Tersoff (force field) gives R8 germanium (under biaxial strain of -0.75% in the (11-20) plane) (remark: doubtful) an average in-plane stress (tensile positive) of -2.789 GPa. DFT-r2SCAN gives TaW (space group P2/m) (+1% uniaxial strain along [100]) a volume per atom of 16.9 Å³/atom. PET-OMAD-S (machine-learned potential) gives wurtzite InAs (space group P63mc) (-1.5% biaxial strain in the (0001) plane) a strain energy per atom of 4.414 meV/atom and an average in-plane stress (tensile positive) of -1.690 GPa. PET-MAD-S 1.6 (machine-learned potential) gives tetragonal SiGe5N8 (space group I-4) a volume per atom of 10.9 Å³/atom. vdW-DF-C09 gives Bi4SeTe5 (space group Cm) (remark: doubtful: it includes the strain energy of another functional's geometry) a formation energy per atom of -0.18 eV atom⁻¹. WC predicts that rock-salt SrS (space group Fm-3m) (+1% uniaxial strain along [001]) (remark: doubtful) has a conduction-band effective mass of 0.39 m_e. DFT-PBEsol gives orthorhombic HfZrO4 (HZO) (space group Cmmm) a VRH shear modulus G of 98.74 GPa, a polycrystalline Young's modulus (Hill) of 257.1 GPa, an energy difference ΔE with respect to the Pmmn phase of 31.12 meV/atom, a Poisson's ratio νH in the Hill approximation of 0.302 and a longitudinal wave velocity of the polycrystalline aggregate of 6.886 km s⁻¹. DFT-r2SCAN gives tetragonal LaPbAlTiO6 (space group P4_2/mmc) a theoretical density of 7.436 g/cm^3, an average nearest-neighbor distance of 2.081 angstrom, a unit cell dimension a of 5.445 angstrom and a c-axis lattice parameter of 7.788 angstrom. GFN1-xTB (tight binding) predicts that cubic InAl3As4 (space group P-43m) (uniaxial [001] strain of +2.25%, laterally clamped) has a strain energy per atom of 2.896 meV/atom and an axial stress under uniaxial loading (tensile positive) of 1.788 GPa. r2SCAN+D3(BJ) predicts that tetragonal SnZnO2 (space group P4mm) (at p = 1 GPa) has a volume per atom of 15.0 Å³/atom. DFT-PBEsol gives a two-dimensional (2D) nanosheet of In5SbSe9 an average nearest-neighbor distance of 2.667 angstrom, a vertical distance between the top and bottom atoms of 6.620 angstrom, a unit cell dimension a of 3.962 angstrom, a unit-cell parameter b of 20.46 angstrom and an avg. NN distance at the In site (6 neighbors) of 2.799 angstrom. HSE06@PBE predicts that Al2Te3 (space group R3) has a theoretical Eg^dir of 1.490 eV. Measurements on Al2Te3 (hexagonal, P63mc) find a band gap of 2.3 eV. DFT (LDA) gives orthorhombic Al4PAs2Sb (space group Pmm2) (in the Ga4PAs2Sb lattice) a theoretical band gap of 0.59 eV. DFT-PBE predicts that trigonal HfTa3C2N2 (space group P3m1) (under uniaxial strain of -2.4% in the [0001] direction) has a mean transverse normal strain of 0.730 %. DFT-PBE predicts that rhombohedral AgCrSe2 (silver chromium diselenide) (space group R-3m) has a theoretical band gap of 0.00 eV. When AgCrSe2 (ordered layered phase, R3m) is measured, the band gap is 0.5 eV (single crystal, optical conductivity from reflectivity). DFT (LDA) predicts that monoclinic Ta5NbN3 (space group Cm) (under biaxial strain of +1% in the (001) plane) has a volume per atom of 13.0 Å³/atom. DFT-PBE gives tetragonal Co4W4Si7 (space group I4/mmm) a volume per atom of 12.5 Å³/atom. DFT-PBE gives monoclinic WCrAl8 (space group C2/m) a net spin moment of 0.10 μB per atom. DFT-PBEsol predicts that cubic LiRuIn2 (space group Fm-3m) has a near-Fermi-level density of states (DOS, window half-width ≈ 0.2 eV) of 0.493 states/eV per atom and an average band velocity magnitude at EF of 6.457 10⁵ m/s. DFT-PBE predicts that tetragonal La2FeCoSi2 (space group P-4m2) (under biaxial strain of -0.5% in the (100) plane) has a theoretical band gap of 0.00 eV. CHGNet 0.3.0 (machine-learned potential) gives orthorhombic GeSiO4 (space group Cmmm) (remark: without LO-TO splitting) a highest Γ-point phonon frequency of 816 cm^-1. DFT-r2SCAN gives MnFePtPd (space group Cmmm) a net spin moment of 1.94 μB per atom. PET-MAD-S 1.6 (machine-learned potential) gives CuPt-ordered InGaSb2 (space group R3m) (-2.4% biaxial strain in the (0001) plane) (remark: without LO-TO splitting) a highest Γ-point phonon frequency of 210 cm^-1. DFT-PBEsol gives C15 Au2Pb (under biaxial strain of -0.8% in the (001) plane) (remark: doubtful: the k-mesh, or the interpolation on it, may be too coarse) a strain energy per atom of 1.146 meV/atom and an average in-plane stress (tensile positive) of -1.084 GPa.